Q: What does r²SCAN give for the (123) surface of Lu3Cu3Ga8 in Immm?
A: The work function φ is 4.29 eV.

Q: What does r²SCAN give for Sc$_2$Zr$_5$O$_{13}$ in No. 146?
A: The self-trapped hole (STH) level above E$_v$ is 1.84 eV, the self-trapping energy E$_{ST}$ of a hole is 0.66 eV and the O-site self-trapped hole (STH) level above the valence band edge is 1.84 eV.

Task: estimate the HSE06 result for ordered BaSn$_{0.125}$Ge$_{0.875}$O$_3$ in No. 1.
Answer: net spin moment 0.00 μB/atom

Task: estimate the r²SCAN result for Ca$_2$AgSbO$_6$ in No. 14.
Answer: calculated density 5.14 g/cc, formation energy with respect to competing phases 44 meV/atom and E$_{coh}$ per atom 4.63 eV atom⁻¹

Q: What does r²SCAN give for HfCoAl$_2$ in No. 63?
A: The current spin polarisation (positive for majority spin) is 0.00 %, the smallest principal value of the plasma frequency tensor is 2.77 eV, the ω$_p$ (maximum over directions) is 4.77 eV, the ρ × λ is 15.6 10⁻¹⁶ Ω m², the ρ$_{0λ}$ along the optimal transport axis is 10.9 10⁻¹⁶ Ω m² and the highest ρλ among the transport axes is 28.3 10⁻¹⁶ Ω m².

Q: What does r²SCAN give for RbNbSBr4 in C2?
A: The volume per atom is 32.9 Å³ per atom.

Q: What does r²SCAN give for the (001) facet of RhBiSb in No. 14?
A: The surface energy is 0.86 J/m2.

Q: What does r²SCAN+U give for spinel ZnIn$_2$O$_4$ in No. 227 (face: (1 1 1))?
A: The E$_{surf}$ of the energetically most favourable (111) termination is 1.39 J/m2.

Task: estimate the PET-MAD, by classical dynamics result for CoGaSn in No. 216 (temperature: 1600).
Answer: mean CLTE, 300 K to 1600 K (MD, universal potential) 15.5 ppm/K

Task: estimate the r²SCAN result for Y$_2$Ir$_3$Ge$_5$ in No. 72.
Answer: calculated density 10.35 g/cc, formation energy with respect to competing phases -2 meV/atom, E$_{coh}$ per atom 5.68 eV atom⁻¹ and DOS at E$_F$ 0.34 per eV per atom

Task: estimate the r²SCAN+rVV10 result for Sb$_2$OF$_8$ in No. 15.
Answer: modulus of rigidity (G) 17 GPa and modulus of elasticity 43 GPa

Q: What does HSE06 give for CuAlP$_2$S$_6$ in No. 146?
A: The computed VBM–CBM gap is 3.23 eV.

Q: What does a Pourbaix diagram (r²SCAN, with tabulated energies of ions and oxides) give for SrMg$_2$Ga$_2$N$_4$ in No. 8 (pH: 7)?
A: The ΔG$_{pbx}$ (pH 7, 1.23 V) is 3.12 eV atom⁻¹, the atomic fraction lost to dissolution or gas evolution at pH 7 and 1.23 V (excluding O and H) is 78 % and the Pilling–Bedworth ratio for the O-containing solids formed at pH 7 and 1.23 V is 0.5.

Task: estimate the r²SCAN result for Pd$_3$AuGa$_4$ in No. 146.
Answer: computed VBM–CBM gap 0.00 eV

Q: What does MS2 give for La4Ni3Rh in Pmm2?
A: The enthalpy of formation is -0.32 eV atom⁻¹.

Q: What does DD-RSH-CAM with spin-orbit coupling give for MoO$_2$(NO$_3$)$_2$ in No. 14?
A: The computed VBM–CBM gap is 6.57 eV.

Task: estimate the r²SCAN result for BaSrSiS$_4$ in No. 62.
Answer: enthalpy of formation -1.84 eV atom⁻¹

Q: What does HSE06 give for CsCuTe$_3$ in No. 15?
A: The enthalpy of formation is -0.47 eV atom⁻¹.

Q: What does r²SCAN give for Sc$_2$HfN$_3$ in No. 164?
A: The volume per atom is 11.4 Å³ per atom.

Task: estimate the r²SCAN result for Ti$_4$V$_3$ in No. 11.
Answer: net spin moment 0.00 μB/atom

Task: estimate the HSE06+D3 result for Ba2Bi2O5 in P21/c.
Answer: computed minimum direct band gap 2.98 eV, computed band gap including spin-orbit coupling 2.77 eV, calculated density 8.00 g/cc and formation energy with respect to competing phases -36 meV/atom

Task: estimate the the study of a defect (r²SCAN, against HSE06's band edges) result for O$_{\mathrm{i}}$ in rutile SnO$_2$ in No. 136.
Answer: E$_{form}$ (mid-gap Fermi level, growth conditions favoring the defect) 3.72 eV and formation energy of the interstitial with the Fermi level at midgap, referenced to the pure element 2.62 eV

Task: estimate the G0W0 from r²SCAN result for LuGa(BO$_3$)$_2$ in No. 148.
Answer: computed fundamental band gap from G₀W₀ 7.97 eV

Q: What does r²SCAN give for Zn5TeSe4 in R3m?
A: The donor level depth E$_C$ − E$_D$ (hydrogenic model) is 18.1 meV, the orbit radius of a donor electron in the hydrogenic model is 40.3 Å and the static dielectric constant for point-charge screening is 9.9.

Q: What does r²SCAN give for the (101) facet of NaLiS in No. 129?
A: The surface energy is 0.46 J/m2.

Q: What does r²SCAN+rVV10 give for Cu16Cd7CoSn8Te16S16 in Fmm2?
A: The enthalpy of formation is -0.33 eV atom⁻¹.

Task: estimate the r²SCAN+rVV10 result for SnSb2Te4 in R3m.
Answer: volume per atom 32.7 Å³ per atom
In experiments on SnSb2Te4 (R-3m), the volume is 31.94 Å³/atom (diffraction).

Q: What does r²SCAN give for Ti$_3$Ru$_4$Si in No. 123?
A: The net spin moment is 0.00 μB/atom.

Task: estimate the r²SCAN result for Ba$_3$MgSi$_2$O$_8$ in No. 147.
Answer: net spin moment 0.00 μB/atom

Task: estimate the HSE06 result for La$_2$SiO$_5$ in No. 14.
Answer: clamped-ion dielectric permittivity ε(∞) 3.43, lowest zone-center optical phonon frequency 88 cm-1 and highest zone-centre vibrational frequency including the LO shift 1043 cm-1

Q: What does r²SCAN+rVV10 give for Hg$_2$CdO$_2$(SeO$_4$) in No. 2?
A: The calculated density is 7.53 g/cc, the formation energy with respect to competing phases is -22 meV/atom and the E$_{coh}$ per atom is 3.08 eV atom⁻¹.

Q: What does G0W0 from r²SCAN, before the exciton give for SrAl$_2$O$_4$ in No. 4?
A: The computed fundamental gap from G0W0 without electron–hole interaction is 7.33 eV.